Simulation summary

Experimentally, ZnSnO3 (R-3) has an optical gap of 3.7 eV (at an unstated temperature, by optical absorption). Within HSE06@PBE, ilmenite-type ZnSnO3 [R-3] is found to have a computed direct gap Eg,dir of 3.345 eV.
Within LDA, monoclinic PbGa2O4 [Cc] (under biaxial strain of +1.5% in the (001) plane) (remark: doubtful) is found to have a CBM effective mass of 0.87 m_0.
Within PBEsol, Na2NiAlF7 weberite (applied [100]–[001] shear of +3.6%) is found to have an average nearest-neighbor distance of 1.933 Å, a distance from nickel to the closest atom in its first coordination shell of 1.958 Å and a longest Ni bond length in the first coordination shell of 1.990 Å.
tetragonal BaAl4 [I4/mmm] (under biaxial strain of +3% in the (001) plane) was studied in RPBE, where its computed E_gap equals 0.00 eV.
In experiments on Ta4AlC3 (P63/mmc), the density is 13.18 g/cm³ and a = 3.1, c = 24.1 Å (α). Ta4AlC3 MAX phase was studied in r2SCAN, where its theoretical density equals 12.76 g/cm3, its average nearest-neighbor distance equals 2.277 Å, its cell parameter a equals 3.129 Å, its lattice parameter c equals 24.16 Å and its mean distance between the Ta site and its first-shell neighbors equals 2.209 Å.
Within GW (G₀W₀@PBEsol), hexagonal ordered BiIn0.5Ga0.5O3 [P-6m2] is found to have a computed direct gap Eg,dir of 2.783 eV.
When unstrained GeHfO4 (I41/a) is measured, the volume is 10.34 Å³/atom (diffraction). monoclinic GeHfO4 [P21/m] (uniaxial strain ε = +3% along [100]) was studied in PBEsol, where its mean atomic volume equals 17.7 A^3/atom.
Within MACE-MPA-0 (machine-learned potential), cubic gallium arsenide (under biaxial strain of -3% in the (001) plane) is found to have a strain energy per atom of 12.27 meV per atom and a direction-averaged in-plane stress σip (positive for tension) of -2.829 GPa.
Within PBEsol, hexagonal Hf2SC [P63/mmc] (using the Nb2SC cell parameters) is found to have an average nearest-neighbor distance of 2.304 Å and an average Hf-site bond length (3 nearest neighbors) of 2.225 Å.
Within PBE+D3(BJ), monoclinic TeSe11 [C2] is found to have a mean atomic volume of 25.0 A^3/atom.
monoclinic ordered Rb2Zn0.5Hg0.5Cl4 [Pm] was studied in r2SCAN, where its mean distance between the Rb site and its first-shell neighbors equals 3.542 Å.
trigonal ordered CdS0.875Se0.125 [P3m1] was studied in PBEsol, where its mean atomic volume equals 25.0 A^3/atom.
Within PET-OMat-S (machine-learned potential), a sheet of FeNi2Cl6 is found to have a formation energy from the elements of -0.84 eV per atom.
Within PBE, orthorhombic Ta3Mo2C5 [Immm] is found to have a longest Ta bond length in the first coordination shell of 2.220 Å.
In experiments on unstrained GaN (P63mc), the volume is 11.52 Å³/atom (diffraction). hexagonal gallium nitride (uniaxial strain ε = -0.5% along [0001]) was studied in r2SCAN, where its mean atomic volume equals 11.4 A^3/atom.
An atomically thin sheet of NbWS2Te2 (ε_biax = +1% in plane) was studied in MS2, where its density of states within about 0.2 eV of the Fermi energy equals 0.599 states/eV per atom.
Within rigid-ion Morse (force field), Li6ZnO4 [P42/nmc] (+1.5% biaxial strain in the (001) plane, other dimensions held) is found to have a min. optical phonon freq. at Γ (imag. as negative) of 149.3 1/cm.
Measurements on unstrained InFeO3 (P63/mmc) find a volume of 11.67 Å³/atom (296 K, diffraction). LiNbO3-type InFeO3 [R3c] (under biaxial strain of +1% in the (11-20) plane) was studied in PBEsol (remark: not the ground state; doubtful), where its mean atomic volume equals 10.8 A^3/atom.
Within SCAN, orthorhombic ordered Cd0.4Hg0.4Zn0.2Se [Imm2] (remark: doubtful: the gap is so narrow that the bands may be inverted) is found to have a hole conductivity effective mass (directional harmonic mean) of 0.072 m_0.
monoclinic IrPt3Si4 [Pm] (under biaxial strain of +2.4% in the (010) plane) was studied in r2SCAN, where its longest Ir bond length in the first coordination shell equals 2.984 Å and its relative change in the (010) interplanar spacing equals -2.628 %.
Ba3ZrHf2O9 [P-3m1] was studied in PBEsol, where its K0 equals 167 GPa.
pyrargyrite silver thioantimonite [R3c] was studied in PW91, where its CBM effective mass equals 0.44 m_0.
Within PBEsol, orthorhombic HfZrPdPtSi2 [Pmc21] is found to have a cell parameter a of 3.866 Å, a cell length b of 7.533 Å, a lattice parameter c of 6.551 Å, a theoretical density of 10.92 g/cm3, an average nearest-neighbor distance of 2.553 Å and a distance from palladium to the closest atom in its first coordination shell of 2.453 Å.
Within PBE, orthorhombic ZrSnS4 [Cmmm] is found to have a min. optical phonon freq. at Γ (imag. as negative) of -60.64 1/cm.
CaAl2Si2-type BaCd2As2 [P-3m1] was studied in vdW-DF, where its C44 equals 21.76 GPa, its Poisson's ratio νH in the Hill approximation equals 0.256, its isotropic aggregate VP equals 3.562 km s⁻¹, its polycrystalline shear wave velocity equals 2.041 km s⁻¹ and its Debye characteristic temperature from elastic data equals 217.1 K.
trigonal ordered Cd0.5Hg0.5Se [P3m1] was studied in HSE06, where its computed E_gap equals 0.58 eV.
Within PBEsol, monoclinic ordered Sc0.5In0.5N [C2/m] (under biaxial strain of -0.75% in the (001) plane) (remark: without LO-TO splitting) is found to have a top zone-centre optical mode of 591 1/cm.
Within PET-OMAD-S (machine-learned potential), ScInAlN3 [P-3m1] (remark: without LO-TO splitting) is found to have a top zone-centre optical mode of 683 1/cm.
Within PBEsol, Li2PtO2 [Immm] is found to have a theoretical density of 7.713 g/cm3, an average nearest-neighbor distance of 1.952 Å, a cell parameter a of 3.074 Å, a cell length b of 3.801 Å, a lattice parameter c of 8.878 Å and an average Pt-site bond length (4 nearest neighbors) of 2.035 Å.
Within r2SCAN, trigonal CaMg2Sb2 [P-3m1] (using the CaMg2Bi2 cell parameters) is found to have a hole conductivity effective mass (directional harmonic mean) of 0.256 m_0, a G_Hill of 25.44 GPa, an aggregate Young's modulus Y (VRH) of 60.99 GPa, a C11 of 71.37 GPa and a C12 of 20.10 GPa.
Within SCAN, hexagonal Sc2In [P63/mmc] (-3.6% biaxial strain in (10-10), no Poisson relaxation) is found to have a density of states within about 0.2 eV of the Fermi energy of 1.243 states/eV per atom.
Within r2SCAN, tetragonal ordered GaP0.5Sb0.5 [P-4m2] is found to have a K0 of 68 GPa.